crystal & symmetry & system & theory & remark & result & experiment \\
\hline
scheelite-type ZrGeO$_4$ & - & - & GGA-PBE & - & mass density 5.863 g cm⁻³; average nearest-neighbor distance 1.855 Å; unit cell dimension a 4.912 Å; c-axis lattice parameter 10.70 Å; mean bond length between the Zr site and its 8 nearest neighbours 2.224 Å & a = 4.87, c = 10.57 Å (scheelite type) \\
α-Sn & Fd-3m & - & GGA-PBEsol & - & mass density 5.634 g cm⁻³; average nearest-neighbor distance 2.833 Å; unit cell dimension a 6.541 Å; mean bond length between the Sn site and its 4 nearest neighbours 2.833 Å & density 5.75 g/cm³ (grey tin, 293 K), a = 6.49 Å (293 K, semiconducting tin) \\
Sn$_8$S$_2$Se$_3$Te$_3$ & Pmm2 & - & GGA-PBE & - & mass density 5.691 g cm⁻³; average nearest-neighbor distance 2.876 Å; unit cell dimension a 4.354 Å; b lattice parameter 8.704 Å; c-axis lattice parameter 12.57 Å; average Sn-site bond length (first coordination sphere) 3.078 Å & - \\
calcium vanadium oxide CaV$_2$O$_6$ & C2/m & at a pressure of 6 GPa & GGA-PBE & - & mass density 3.684 g cm⁻³; average nearest-neighbor distance 1.790 Å; shortest Ca–X distance (X in the first shell) 2.268 Å; longest center-to-vertex distance in the Ca coordination polyhedron 2.332 Å; volumetric strain -23.93 % & - \\
intermetallic La$_4$Rh$_3$ & I-43d & +1.5% biaxial strain parallel to (110) & r²SCAN & - & mass density 7.812 g cm⁻³; average nearest-neighbor distance 2.829 Å; shortest La–X distance (X in the first shell) 2.820 Å; longest center-to-vertex distance in the La coordination polyhedron 2.876 Å; (110) out-of-plane strain -1.695 % & - \\
manganese zinc oxide Mn$_2$ZnO$_4$ & I4$_1$/a & - & GGA-PBEsol & not the ground state & mass density 5.366 g cm⁻³; average nearest-neighbor distance 1.928 Å; unit cell dimension a 6.025 Å; c-axis lattice parameter 8.159 Å; mean bond length between the Mn site and its 4 nearest neighbours 1.924 Å & Mn2ZnO4 (hetaerolite, I41/amd): density 5.18 g/cm³ \\
intermetallic NbIr$_3$ & Pm-3m & - & GGA-PBE & - & mass density 18.44 g cm⁻³; average nearest-neighbor distance 2.773 Å; unit cell dimension a 3.921 Å; mean bond length between the Ir site and its 12 nearest neighbours 2.773 Å & density 18.8 g/cm³ (L12), a = 3.893 Å (diffraction) \\
Nb$_4$N$_2$O & P-6m2 & - & GGA-PBEsol & - & mass density 7.957 g cm⁻³; average nearest-neighbor distance 2.126 Å; unit cell dimension a 3.251 Å; c-axis lattice parameter 9.479 Å; mean bond length between the N site and its 6 nearest neighbours 2.246 Å & - \\
intermetallic WMn & Pm-3m & - & GGA-PBEsol & not the ground state & mass density 15.14 g cm⁻³; average nearest-neighbor distance 2.572 Å; unit cell dimension a 2.969 Å; minimum nearest-neighbour distance for W 2.572 Å & - \\
D03 Mn$_3$Ga & - & - & GGA-PBEsol & not the ground state & mass density 8.552 g cm⁻³; average nearest-neighbor distance 2.455 Å; unit cell dimension a 5.669 Å; mean bond length between the Ga site and its 8 nearest neighbours 2.455 Å & Mn3Ga (D0_3, Fm-3m): a = 5.91 Å (cubic, out-of-plane parameter, film on V (001)); Mn3Ga (tetragonal, I4/mmm): density 7184 kg/m³ (300 K, from X-ray cell) \\
calcium bismuth niobium oxide Ca$_2$BiNbO$_6$ & P4/mmm & - & GGA-PBEsol & - & mass density 5.407 g cm⁻³; average nearest-neighbor distance 2.202 Å; unit cell dimension a 4.198 Å; c-axis lattice parameter 8.331 Å; mean bond length between the Ca site and its 12 nearest neighbours 2.962 Å & - \\
rock-salt KF & - & - & r²SCAN & - & mass density 2.568 g cm⁻³; average nearest-neighbor distance 2.658 Å; unit cell dimension a 5.316 Å; mean bond length between the F site and its 6 nearest neighbours 2.658 Å & density 2.505 g/cm³, a = 5.36 Å (rock salt, X-ray diffraction) \\